Simulation summary

LDA gives TaSi₅Mo₂Ru₄ (space group I4/mmm) an E_f of -0.47 eV per atom.
WC gives MnAlF5 (space group Immm) (+2.4% biaxial strain in the (100) plane) (remark: without LO-TO splitting) a highest optical phonon frequency at Γ of 739 cm⁻¹.
SevenNet-l3i5 (machine-learned potential) gives MgTiCuZn intermetallic (space group F4̄3m) ((110) plane strained biaxially by +1%) (remark: without LO-TO splitting) a highest optical phonon frequency at Γ of 267 cm⁻¹.
HSE predicts that LaRuIn₅ intermetallic (space group P4/mmm) has a softest optical mode frequency at q = 0 (negative if unstable) of 66.75 cm⁻¹.
DSH gives magnesium metastannate (space group R3̄c) a calculated E_g^dir of 5.224 eV.
r2SCAN+D3(BJ) gives ordered Mg₀.₂Hg₀.₈S (space group I4̄m2) a calculated E_g^dir of 0.408 eV.
SevenNet-l3i5 (machine-learned potential) predicts that Y₄CS₂ (space group Cmmm) has an E_f of -1.28 eV per atom.
r²SCAN predicts that BaSrCdB2O6 (space group Cm) (remark: doubtful) has a reciprocal of the direction-averaged inverse hole effective mass of 1.445 m_e.
HSE gives WMo₂Se₂Te₄ (space group P3m1) ((0001) plane strained biaxially by -1%) a calculated E_g^dir of 0.999 eV.
PET-OMat-S+D3(BJ) (machine-learned potential) predicts that scheelite hafnium germanate has a volume of 10.4 Å³/atom. Measurements on it find a volume of 10.34 Å³/atom (diffraction).
GGA-PBEsol gives iron disilicide (space group Fmmm) a magnetic moment per atom of 0.00 μ_B/atom.
GGA-PBEsol predicts that MgB₂GeN₄ (space group I4̄2m) (at 16 gigapascals) has a softest optical mode frequency at q = 0 (negative if unstable) of 326.4 cm⁻¹, a direction-averaged optical dielectric constant of 5.261, an isotropically averaged refractive index n(λ → ∞) of 2.294 and a birefringence Δn (n_e − n_o) of 0.099.
r2SCAN+rVV10 predicts that CaMg5Se6 (space group C2/m) has a reciprocal of the direction-averaged inverse hole effective mass of 0.411 m_e.
GGA-PBEsol gives ordered AlP₀.₅As₀.₅ (space group P3m1) (at 0.5 gigapascals) (remark: without LO-TO splitting) a highest optical phonon frequency at Γ of 416 cm⁻¹.
DD-RSH-CAM gives Fr₂CsI₃Cl₆ (space group C2/m) a calculated VBM–CBM gap of 4.82 eV.
GGA-PBEsol gives Bi₂Ge₂O₇ (space group C2/m) a volume of 14.9 Å³/atom.
GGA-PBEsol predicts that ZrNi₄Cu intermetallic (space group F4̄3m) (remark: doubtful) has an electron-phonon mass enhancement parameter λ of 0.173.
BEEF-vdW gives ordered In₀.₇₅Al₀.₂₅As₀.₅Sb₀.₅ (space group Cmm2) (uniaxially strained by -0.5% along [010]) a softest optical mode frequency at q = 0 (negative if unstable) of 41.46 cm⁻¹.
PET-OMat-S (machine-learned potential) gives the hafnium vanadium carbide Hf₃VC₄ (space group I4/mmm) a softest optical mode frequency at q = 0 (negative if unstable) of 124.7 cm⁻¹.
HSE predicts that Hf2ZrGa3Al6 (space group Fmmm) (at 6 GPa) has a volume of 16.5 Å³/atom.
WC predicts that the rubidium tin antimonide RbSnSb (space group R3m) has a volume of 38.1 Å³/atom.
optB88-vdW gives 2H-tungsten disulfide (space group P6₃/mmc) a volume of 18.4 Å³/atom. When it is measured, the volume is 17.68 Å³/atom (diffraction).
MS0 gives the barium strontium tin oxide BaSr₂SnO (space group P4/mmm) a mixing energy relative to Ba₃SnO and Sr₃SnO in the Pm3̄m structure of 22.69 meV/atom.
HSE06+D3 predicts that YTeBr (space group Pmmn) ((001) plane strained biaxially by +2%) (remark: without LO-TO splitting) has a highest optical phonon frequency at Γ of 193 cm⁻¹.
vdW-DF-cx gives Ba3Lu4O9 (space group R32) an electron effective mass m* of 0.48 m_e.
r2SCAN+D3(BJ) gives NBrCl (space group P1̄) ((100) plane strained biaxially by +2.4%) a calculated E_g^dir of 2.080 eV.
GLLB-SC predicts that SrLi₂SiTe₄ (space group I4̄2m) ((001) plane strained biaxially by +0.8%) has a calculated E_g^dir of 1.536 eV.
GGA-PBEsol gives CoNiZn2 (space group P4/mmm) a c13 of 163.4 GPa, a c33 of 215.3 GPa, a c44 of 135.9 GPa, an orientationally averaged unscreened plasma frequency of 4.326 eV, an intraband plasma frequency ω_p (E ∥ ab) of 4.484 eV and a c-axis Drude plasma frequency of 3.992 eV.
HSE predicts that TiS (space group P63/mmc) (-1.6% biaxial strain in the (10-10) plane) has a volume of 14.2 Å³/atom. In the lab, unstrained TiS (P63/mmc) shows a volume of 15.18 Å³/atom (diffraction).
GGA-PBEsol predicts that zinc-blende CdTe (space group F-43m) (+0.75% shear strain between [110] and [001]) has a strain energy per atom of 0.119 meV/atom and a σ_shear of 0.148 GPa.
mBEEF gives MgCd₅S₄TeSe (space group Cm) an electron effective mass m* of 0.18 m_e.
SevenNet-l3i5 (machine-learned potential) gives Au2Ag3 (space group R-3m) a c44 of 17.38 GPa, a Hill-averaged Poisson ratio of 0.420, a longitudinal wave velocity of the polycrystalline aggregate of 3.248 km s⁻¹, a polycrystalline shear wave velocity of 1.204 km s⁻¹ and a Debye temperature Θ_D from the average sound velocity of 155.2 K.